Calculated properties

DFT-r2SCAN predicts that Ru2Ta (space group Fd-3m) has a V/N of 15.3 Å^3/atom.

DFT (LDA) predicts that orthorhombic KNbO3 has a V/N of 12.5 Å^3/atom. In experiments on it, the volume is 12.94 Å³/atom (diffraction).